Computed values

Formula, Symmetry, Case, Functional, Remark, Result, observed
hexagonal InN, -, -, r2SCAN, without LO-TO splitting, highest Γ-point phonon frequency 572 cm⁻¹, "InN (F-43m): highest zone-centre phonon 457 cm⁻¹ (film, Raman scattering)"
FeMn2CSn, P4/mmm, -, PBE, doubtful, net spin moment 0.73 μ_B/atom, -
cubic HfO2, Fm-3m, -, MACE-MPA-0 (machine-learned potential), -, bulk modulus B0 248 GPa, "HfO2 (PbCl2 type, Pnma): bulk modulus 340 GPa"
BePbAs2, R3m, "uniaxial [11-20] strain of -3.6%, laterally clamped", PBE, -, calculated energy band gap 0.00 eV, -
NiCuAl5, R3m, -, AM05, -, DOS within ~0.2 eV of EF 0.362 states/eV per atom, -
α-TiNBr, Pmmn, -4.5% strain applied along the [001] axis, PBE+D3(BJ), -, E_strained − E_unstrained 4.699 meV/atom; axial stress under uniaxial loading (tensile positive) -1.903 GPa, -
TiTaWVC2, Pm, +2.25% strain applied along the [100] axis, r2SCAN, -, maximum first-shell bond length around vanadium 2.121 Å; mean transverse strain ε_trans -0.468 %, -
ordered Cd0.5Hg0.5Te, P4/mmm, +1.5% strain applied along the [001] axis, LDA, -, DOS within ~0.2 eV of EF 0.481 states/eV per atom; E_strained − E_unstrained 1.769 meV/atom; axial stress under uniaxial loading (tensile positive) 1.387 GPa, -
LiZnN, P21/c, -, PBEsol, -, V/N 11.0 Å³ per atom, LiZnN (F-43m): volume 9.67 Å³/atom (diffraction)
HgSnSTe, P4/mmm, at 4 GPa, r2SCAN, -, lattice parameter along the a axis 4.228 Å; cell length c 5.612 Å; mass density 7.928 g/cm³; mean nearest-neighbor separation 2.806 Å; mean Hg-site bond distance (CN = 6) 2.928 Å, -
ordered Sn0.5Si0.5O2, P21, shear strain of +1.8% between the [100] and [010] directions, PBEsol, doubtful, directionally averaged hole effective mass (harmonic mean) 4.410 m0, -
InGa3As2Sb2, P3m1, +1.6% equibiaxial strain in (0001), PW91, -, calculated energy band gap 0.00 eV, -
ZrWTi2O8, Pmmm, -, PBE, -, formation enthalpy -2.74 eV per atom, -
Ca2ZrSnO6, P4/mmm, -, MACE-MPA-0 (machine-learned potential), -, V/N 13.9 Å³ per atom, -
C, Fd-3m, "uniaxial [001] strain of -3%, laterally clamped", MACE-MPA-0 (machine-learned potential), without LO-TO splitting, highest Γ-point phonon frequency 1225 cm⁻¹, "unstrained C (diamond, Fd-3m): highest zone-centre phonon 1332 cm⁻¹ (single crystal, T2g, Raman)"
Mo, Im-3m, initial structure: Fmmm, PBE, -, DOS within ~0.2 eV of EF 0.623 states/eV per atom; mean magnitude of the group velocity on the Fermi surface 7.707 10⁵ m/s; ΔE vs. BCC 0.24 meV/atom, -
Cu3Se2, Cmm2, -2.4% biaxial strain in the (001) plane, r2SCAN, -, lattice parameter along the a axis 8.744 Å; cell length b 8.745 Å; cell length c 4.460 Å; mass density 6.790 g/cm³; mean nearest-neighbor separation 2.438 Å; shortest Cu–neighbor distance in the first coordination shell 2.425 Å, "unstrained Cu3Se2 (umangite, P-421m): density 6.604 g/cm³ (X-ray density)"
MgSiP2, R-3m, -, PBE+D3(BJ), -, DOS within ~0.2 eV of EF 0.383 states/eV per atom; mean magnitude of the group velocity on the Fermi surface 5.572 10⁵ m/s, -
CdZnSSe, P3m1, +3.6% strain applied along the [0001] axis, LAK, -, directionally averaged hole effective mass (harmonic mean) 0.424 m0, -
Pb2SnSSe2, Immm, -, PBEsol, -, lattice parameter along the a axis 4.223 Å; cell length b 6.002 Å; cell length c 12.71 Å; mass density 7.457 g/cm³; mean nearest-neighbor separation 2.954 Å; shortest Se–neighbor distance in the first coordination shell 2.966 Å, -
Zr3Ti3WN7, Cm, -, PBE, -, mass density 7.663 g/cm³; mean nearest-neighbor separation 2.154 Å; lattice parameter along the a axis 9.859 Å; cell length b 4.435 Å; cell length c 7.006 Å; conventional unit-cell parameter β 98.46 °, -
SiO2, P6322, -, PBEsol+D3(BJ), -, V/N 14.7 Å³ per atom, SiO2 (P3121): volume 12.58 Å³/atom (diffraction)
Co3PdSi4, R3, +0.5% strain applied along the [0001] axis, SevenNet-l3i5 (machine-learned potential), -, E_strained − E_unstrained 0.132 meV/atom; axial stress under uniaxial loading (tensile positive) 0.717 GPa, -
Cu3Bi3Sn2, P4mm, -, PET-OMAD-S (machine-learned potential), -, V/N 21.8 Å³ per atom, -